formula, space group, theory, result, lab value
delta-niobium(III) nitride, -, r2SCAN meta-GGA, K0 326 GPa, bulk modulus 348 GPa
SbAt3Br2Cl6, P-1, r2SCAN+rVV10, modulus of the bromine nuclear quadrupole coupling e²Qq/h 561 MHz; Br NQR frequency ν_NQR (highest line) 281 MHz, -
MnUCl6, P-31c, r2SCAN+U+rVV10, local magnetic moment on Mn 4.49 μ_B; local magnetic moment on U 1.90 μ_B, -
Sc3RhO6, No. 148, r2SCAN meta-GGA, Vzz(Sc) -2.93 ×10²¹ V/m²; η of the EFG at Sc 0.77; modulus of the scandium nuclear quadrupole coupling e²Qq/h 15.6 MHz; Sc NQR frequency ν_NQR (highest line) 3.13 MHz, -
HfCoAl, P-62m, r2SCAN meta-GGA, partial DOS of Hf 5d states at EF per eV and Hf atom 0.59; partial DOS of Co 3d states at EF per eV and Co atom 0.57; partial DOS of Al 3p states at EF per eV and Al atom 0.40, -
Ca3La4, No. 139, r2SCAN meta-GGA, E_form 0.02 eV atom⁻¹, -
SrZn2GeSi, No. 107, r2SCAN meta-GGA, imaginary part of the interband dielectric function at 0.5 eV 9.2; imaginary part of the interband dielectric function at 0.75 eV 7.4; imaginary part of the interband dielectric function at 1 eV 8.4; imaginary part of the interband dielectric function at 1.25 eV 11; imaginary part of the interband dielectric function at 1.5 eV 17; imaginary part of the interband dielectric function at 2 eV 24, -
C4H6CoO6, No. 14, r2SCAN+U+rVV10, electron effective mass mn* (density of states) 18 m_e; effective DOS Nc (T = 300 K) 2e+21 per cm³; energy of the next same-spin conduction band above the lowest conduction band 0.98 eV; mh 11 m_e; in-plane mh* 7.8 m_e; density-of-states mass md* for holes 15 m_e, -